Computed values

compound  symmetry  case  experimental value  theory  remark  result
Y5ScSiSe3S2  #8  -  -  PET-MAD-S 1.6 (machine-learned potential)  -  θ_D^el 347.8 K
lanthanum silver copper germanide La2AgCu4Ge3  #115  neutral Ge on the Cu site (GeCu) (site 2 of 3), 30-site supercell, all Δμ = 0 relative to the elemental phases  -  DFT (PBEsol)  -  energy of formation 0.4 eV
magnesium mercury selenide Mg2HgSe3  #9  -  -  r2SCAN meta-GGA  -  volume 27 A^3/atom
SrPtIn  -  (001) film, about 14 Å thick (on the ordered crystal's own axes), with Ni for the outermost Pt  -  DFT (PBEsol)  -  density of states within about 0.2 eV of the Fermi energy 0.531 states/eV per atom
Ba3As2P  P-62m  neutral P vacancy, 36-atom cell, from the pure elements  -  r²SCAN+D4  -  energy of formation 2.3 eV
intermetallic Ru2PtCoAl4  #123  -  -  DFT-LDA  -  density of states within about 0.4 eV of the Fermi energy 0.469 states/eV per atom
gallium aluminum antimonide Ga2Al3Sb5  #119  (100) facet, d_slab = 8.7 Å  -  PET-MAD-S 1.6 (machine-learned potential)  -  surface energy per unit area 0.6 J/m²
W2Mo4C5Si  P3m1  -  -  r²SCAN+SOC  -  density of states within about 0.4 eV of the Fermi energy 0.322 states/eV per atom
Ba2Ag2Zn4GaPb  #5  -  -  AM05  doubtful: it includes the strain energy of another functional's geometry  E_f -0.2 eV per atom
zirconium tin selenide ZrSn2Se6  #148  -  -  DFT-LDA  -  density of states within about 0.2 eV of the Fermi energy 0.229 states/eV per atom
Sc2S3 (scandium(III) sulfide)  -  F-for-S substitution (FS) (3-fold site) in a sheet, 1 of 21 replaced  -  HSE06 hybrid DFT  -  calculated largest gap near E_F 2.904 eV; calculated HOMO-LUMO gap 0.000 eV
CaYNi2As2  P63/mmc  Zn substituting for Ni, 1 in 12  -  HSE06 hybrid DFT  -  density of states within about 0.4 eV of the Fermi energy 0.242 states/eV per atom
Sr2ZnGeN  #11  -  -  PET-OMat-S (machine-learned potential)  -  bulk modulus B_0 45 GPa
calcium rhodium nitride CaRhN  #131  neutral vacant Rh site (VRh), 24-site supercell, all Δμ = 0 relative to the elemental phases  -  DFT (PBEsol)  -  energy of formation 2.1 eV
scandium chloride Sc7Cl12  #148  Al-for-Sc substitution (AlSc) (6-fold site), 1 of 14 replaced  -  SCAN  -  density of states within about 0.4 eV of the Fermi energy 0.683 states/eV per atom
Y6TaO12  R-3  -  -  r2SCAN meta-GGA  -  density of states within about 0.4 eV of the Fermi energy 0.566 states/eV per atom
hafnium copper silicide HfCuSi2  #129  (100) facet, d_slab = 7.3 Å  -  HSE06 hybrid DFT  -  vacuum work function 4.4 eV
hafnium platinum germanide Hf6PtGe2  #157  Au-for-Pt substitution (AuPt), 1 of 6 replaced  -  mBEEF  -  density of states within about 0.4 eV of the Fermi energy 0.859 states/eV per atom
calcium tin antimonide Ca5Sn2Sb  #140  neutral Sn on the Ca site (SnCa) (9-fold site), 32-site supercell, all Δμ = 0 relative to the elemental phases  -  DFT (PBEsol)  -  energy of formation 1.1 eV
titanium molybdenum rhenium sulfide TiMoReS6  #8  two-dimensional structure, 2L  -  HSEsol  -  vacuum work function 5.7 eV
HZn2BO4  P21  neutral B vacancy, 32-atom cell  undoped HZn2BO4 (P21): band gap 5.33 eV (powder, 295 K, diffuse reflectance)  DD-r²SCANH  doubtful  calculated largest gap near E_F 5.607 eV
uranium manganese oxide UMnO4  #74  -  -  HSE06 hybrid DFT  -  calculated HOMO-LUMO gap 1.078 eV; max. atomic spin moment m_s 4.447 μB
HfTiZnGa  I-4m2  (100) surface, 6.2 Å film  -  PET-OMAD-S (machine-learned potential)  -  surface energy per unit area 1.7 J/m²
intermetallic Mn2Fe (001) surface  #15  d_slab = 9.8 Å  -  DFT (PBEsol)  -  surface energy per unit area 3.2 J/m²
Cd5SSe4  #82  -  -  PET-OMAD-S (machine-learned potential)  without LO-TO splitting  ω_max(Γ) 261 cm-1
GeSi3 (100) surface  #115  hydrogen-terminated film, 5.8 Å thick  -  DFT (PBEsol)  -  electron affinity (EA) 3.4 eV
HfP2O6Cl2  #164  -  -  SevenNet-0+D3(BJ) (machine-learned potential)  -  E_f -2.4 eV per atom
intermetallic Ir4Co  -  film, in (0001) orientation,, ~11 Å thick ({111} of the parent cubic lattice), outermost Ir replaced by Pt  -  LDA+SOC  -  magnetic moment per atom 0.2 μ_B/atom
SnSiN2  #46  -  -  r2SCAN meta-GGA  -  largest normal-mode wavenumber at the simulation cell's Brillouin-zone center 916.7 cm-1
intermetallic Ca5MgGa2  #69  -  -  r²SCAN+SOC  -  density of states within about 0.4 eV of the Fermi energy 0.827 states/eV per atom
Mg3Ga  Pm-3m  (311) surface, 11.7 Å film  -  HISS  -  vacuum work function 3.7 eV
MoN (molybdenum mononitride)  #156  vanadium-for-Mo substitution, 1 of 18 replaced  -  DFT (PBEsol)  -  substitution energy -1.9 eV